Simulation summary

Formula & Space group & Case & Functional & Result & experimental value \\
\hline
InGaPSb & P3m1 & +2.25% shear strain between [0001] and [1-100] & DFT-HSE06 & calculated lowest direct band-gap energy E$_{dir}$ 0.549 eV; strain energy E$_s$ 1.172 meV/atom; shearing stress 0.611 GPa & - \\
3R-WSe2 & R3m & - & DFT (LDA) & calculated lowest direct band-gap energy E$_{dir}$ 1.735 eV & WSe2 (P63/mmc): smallest direct gap 1.62 eV (300 K, piezoreflectance) \\